crystal & space group & system & functional & remark & result & measured \\
\hline
Ga$_3$InSe$_3$S & Pm, #6 & sheet, 1 ML & rVV10 & - & calculated lowest direct band-gap energy E$_{dir}$ 1.613 eV & - \\
MoNb$_5$Ti$_2$ & I4/mmm, #139 & (100) surface, 4.6 Å thick & rev-vdW-DF2 & doubtful: it includes the strain energy of another functional's geometry & E$_{surf}$ 2.29 J m-2 & - \\
AlGa$_7$P$_8$ & R3m, #160 & neutral P vacancy defect (site 1 of 8), 48-atom cell, μ$_i$ = μ$_i$(pure element) & HSE06 & doubtful: it includes the strain energy of another functional's geometry & formation energy E$_f$ 4.00 eV & - \\
InMoO$_4$ & Cmmm, #65 & (010) surface, 6.8 Å thick & r2SCAN+rVV10 & - & E$_{surf}$ 0.93 J m-2 & - \\
ZrSSe & P3m1, #156 & neutral antisite S on the Se sublattice (site 1 of 4), 36-atom cell, μ$_i$ = μ$_i$(pure element) & PET-OMat-S+D3(BJ) (machine-learned potential) & - & formation energy E$_f$ -0.48 eV & - \\
RhNiCu2 & I-4m2 & (100) surface, 5.5 Å film & r²SCAN & doubtful & E$_{surf}$ 2.12 J m-2 & - \\
Cu$_2$RhBa & R-3m, #166 & - & PBEsol & - & K$_0$ 72 GPa & - \\
BiInO$_2$ & R-3m, #166 & - & HSEsol & doubtful & near-Fermi-level density of states (DOS, window half-width ≈ 0.4 eV) 0.173 states/eV per atom & - \\
CuScBaS$_3$ & Cmcm, #63 & substitutional P impurity at the S site (6-fold site), sublattice concentration 1/18 & HSE06 & - & calculated largest spacing between adjacent energy levels near the Fermi level 1.551 eV; calculated HOMO-LUMO gap 0.000 eV & undoped CuScBaS3 (Cmcm): band gap = 2.06 eV (powder, diffuse reflection spectroscopy) \\
Ba3FeO4 & R-3c & Cu substituting for Fe, 1 in 4 & HSE06 & doubtful & calculated largest spacing between adjacent energy levels near the Fermi level 1.623 eV & - \\
iodine monochloride (ICl) & Cmcm, #63 & substitutional Te impurity at the I site, sublattice concentration 1/16 & rVV10 & doubtful & calculated largest spacing between adjacent energy levels near the Fermi level 0.247 eV & - \\
CsRbInBiI6 & R3 & - & MACE-MPA-0 (machine-learned potential) & doubtful & Cs$_2$InBiI$_6$–Rb$_2$InBiI$_6$ mixing energy (R3 endmembers as reference) 0.859 meV atom⁻¹ & - \\
Y$_2$TeS & P6$_3$/mmc, #194 & (11-20) surface, 4.0 Å thick & vdW-DF2 & - & near-Fermi-level density of states (DOS, window half-width ≈ 0.2 eV) 0.814 states/eV per atom & - \\
SnAg$_2$CaGe & Cmcm, #63 & - & PET-OMat-S (machine-learned potential) & - & E$_f$ -0.29 eV/atom & - \\
MoTa$_2$Ti$_6$ & P-3, #147 & (11-20) surface, 15.7 Å thick & PBEsol & - & WF 3.56 eV & - \\
ZnKAsO$_4$ & C2, #5 & - & HSE06 & - & volume per atom 17.5 A^3/atom & - \\